Simulation summary

At the r²SCAN level, B6RuY2 (Pbam, #55) shows a share of the positive part of the expansion at 300 K that modes with a negative Grüneisen parameter cancel, by r2SCAN of 0.00 %, a mean linear thermal expansion at 300 K in the full quasi-harmonic approximation by r2SCAN of 6.2 10⁻⁶/K and a thermal pressure coefficient from 300 to 1000 K by r2SCAN of 4.63 MPa/K.
At the r2SCAN+rVV10 level, Mg3S4V (I4/mmm, #139) shows a volume of 17.1 Å³/atom.
At the HSE level, NaMgH3 (Pnma) shows an energy of formation of -0.25 eV/atom. In experiments on it, the formation enthalpy is -145 kJ/mol, or -0.301 eV per atom (from hydrogen's equilibrium pressures).
According to r²SCAN, the (021) surface of Ga8Ge2O15 (C2/m) (remark: perhaps lowered by a distortion) has a surface energy of 0.62 J/m2.
At the r²SCAN level, CsGeSb (Pnma) shows a volume of 42.9 Å³/atom.
At the HSE level, alpha-tin monoxide shows a calculated least direct gap of 2.71 eV. As measured, it has a smallest direct gap of 2.5 eV.
At the r²SCAN level, NaDyF4 (P3) shows a volume of 11.9 Å³/atom.
At the r2SCAN+rVV10 level, SrTe3Zr (Pnma, #62) shows a bulk modulus of 39 GPa.
According to r²SCAN, GeRhTe (Pbca, #61) has a bulk modulus of 119 GPa.
According to r²SCAN, Mo4Nb2O17 (P-1, #2) (remark: without LO-TO splitting) has a top optical phonon of 1037 cm-1.
According to r²SCAN, HfN4Sc3 (I4/mmm, #139) has an energy of formation of -2.18 eV/atom.
According to HSE, GeS (Cmcm) has a calculated least direct gap of 0.87 eV. Experiment gives GeS (Pnma) a smallest direct gap of 1.6 eV (single crystal, room-temperature absorption).
At the HSE level, potassium tantalate (Pm-3m, #221) shows a net moment of 0.00 μB/atom.
According to r²SCAN, As4Mn8RbTe2 (I4/mmm, #139) has a shear modulus of 14 GPa and a Young's modulus of 36 GPa.
At the r2SCAN+rVV10 level, Cs3PTe3W (Pnma, #62) shows a net moment of 0.00 μB/atom.
At the r²SCAN level, BiHgMg2Na7O12Te (P2, #3) (temperature: 300) shows a mean lattice thermal conductivity with one isotope of each element at 300 K by the Boltzmann equation in r2SCAN of 2.28 W/(m K), a share of the heat-carrying phonons' scattering that is by four-phonon collisions at 300 K by the Boltzmann equation in r2SCAN of 8.3 % and a free path beyond which half of the heat is carried at 300 K by the Boltzmann equation in r2SCAN of 23.0 nm.